β-MoNi4: theory against experiment

Lattice constant a: calculated: DFT (PBE) 5.731 Å; DFT (PBEsol) 5.652 Å; DFT (r2SCAN) 5.671 Å | measured: 5.73 Å (D1a)
Resistivity at 300 K: calculated: DFT (r2SCAN) 33.56 μΩ cm; DFT (PBEsol) 31.92 μΩ cm | measured: 48 μΩ cm (298 K)